First-principles data

Formula & Space group & Case & Method & Remark & Result & observed \\
\hline
PbZnSe$_2$ & R3m & 2D sheet, 4 layers thick & PBE+D3(BJ) & - & mean distance to the nearest neighbour 2.592 Å; height between the outermost atoms 28.68 Å; mean spacing of the layers 7.904 Å & - \\
TiO$_2$(B) & C2/m & (100) face, film thickness 5.8 Å & SevenNet-l3i5 (machine-learned potential) & doubtful: a label or description may not fit the structure that was computed & surface energy 1.25 J/m² & TiO2 (rutile, P42/mnm): mean surface energy 2.2 J/m² (anhydrous surface) \\
NaLaO2 & R-3m & (11-20) surface, 5.4 Å film & GGA-PBE & - & electron affinity 1.59 eV & - \\
TeSe & C2 & - & LDA & - & volume 27.5 Å³ per atom & - \\
CaGaGe & P6$_3$/mmc & - & GGA-PBE & - & density of states within about 0.4 eV of the Fermi level 0.197 states/eV per atom & - \\
BaZrO$_3$ & Cmmm & neutral vacancy on the Ba sublattice, biaxially strained by +0.8% in the (110) plane, cell of 30 atoms & GGA-PBE & doubtful: the moment doesn't fit the electron count, so bands are partly filled on this k-mesh & net spin moment of the cell 1.576 μB; largest spin moment on one atom 0.133 μB & - \\
In3Ga2As5 & I-4m2 & (100) surface, 4.3 Å film & LAK & - & electron affinity 3.82 eV & - \\
CrBr3 & - & sheet & WC & - & net magnetic moment 0.75 μB per atom & - \\
bridgmanite (MgSiO3) & Pnma & (001) surface, 7.1 Å film & PET-OMat-S (machine-learned potential) & - & surface energy 1.25 J/m² & - \\
ScInSe3 & P3m1 & - & PBE+D3(BJ) & - & lattice constant a 3.974 Å; lattice constant c 9.528 Å; density 5.055 g/cm³; mean distance to the nearest neighbour 2.599 Å; mean spacing of the layers 9.528 Å & - \\
α-SnO & - & 2D sheet, 2 layers thick & PBE+D3(BJ) & - & cleavage energy 0.57 J/m² & - \\
CaZrAl2Pb2 & I4mm & (100) surface, 6.4 Å film & GGA-PBEsol & doubtful & density of states within about 0.2 eV of the Fermi level 0.630 states/eV per atom & - \\
Bi2Sb2Se3Te3 & Cm & - & r2SCAN+D3(BJ)-ATM & - & calculated smallest direct gap 0.697 eV & - \\
HfZrO$_4$ & P2$_1$ & (001) face, film thickness 15.6 Å & GGA-PBEsol & - & electron affinity 1.50 eV & - \\
W$_3$MoSe$_7$Te & Cm & neutral Mo on the Se site (site 3 of 7), simulation box of 24 atoms & GGA-PBE & - & net spin moment of the cell 2 μB; largest spin moment on one atom 1.940 μB & - \\
TaWMo & Fmm2 & (100) face, film thickness 4.8 Å & GGA-PBE & - & density of states within about 0.2 eV of the Fermi level 1.400 states/eV per atom & - \\
rock-salt NbC & Fm-3m & - & GGA-PBEsol & - & volume 11.0 Å³ per atom & volume 11.16 Å³/atom (diffraction) \\
CeNi$_2$GaAs & Fmm2 & - & GGA-PBEsol & - & volume 16.0 Å³ per atom & - \\
CoNiCd$_2$Sb$_8$ & P-1 & - & GGA-PBE & - & density 7.396 g/cm³; mean distance to the nearest neighbour 2.603 Å; lattice constant a 6.592 Å; lattice constant b 6.626 Å; lattice constant c 6.767 Å; mean distance from Ni to its 6 nearest neighbours 2.607 Å & - \\
Heusler MnNi$_2$Sb & - & Sn on the Sb site, 1 out of 8 & r²SCAN & - & density of states within about 0.4 eV of the Fermi level 0.489 states/eV per atom; spin polarisation near the Fermi level -16.02 %; net spin moment of the cell 34.87 μB; largest spin moment on one atom 3.819 μB & - \\
LiAgO & P-42m & Zn on the Li site, 1 out of 8 & GGA-PBE & - & calculated widest gap near the Fermi level 0.430 eV; calculated gap between filled and empty levels 0.000 eV & - \\
Pd$_2$GeSi & Pmn2$_1$ & (100) face, film thickness 5.2 Å & GGA-PBEsol & - & density of states within about 0.2 eV of the Fermi level 0.395 states/eV per atom & - \\
GeSi$_2$N$_4$ & R3m & - & RPBE & - & calculated widest gap near the Fermi level 2.701 eV; calculated gap between filled and empty levels 2.701 eV & - \\
Mg$_2$AsCl & R3m & (11-20) face, film thickness 4.4 Å & SCAN & - & electron affinity 3.54 eV & - \\